crystal, symmetry, method, remark, highest optical phonon frequency at Γ [cm-1], experiment
rocksalt LiH, -, revPBE, without LO-TO splitting, 554, highest zone-centre phonon = 592.4 cm⁻¹
tetragonal BiOI, P4/nmm, "PET-OMAD, harmonic, on a structure that the potential relaxed and DFT didn't", without LO-TO splitting, 425, -
matlockite-type BiOBr, -, LAK, without LO-TO splitting, 463, -
hcp Zn, -, PBE0, without LO-TO splitting, 131, "highest zone-centre phonon = 4.57 THz, or 152 cm⁻¹ (hcp, 80 K, Γ3+ mode)"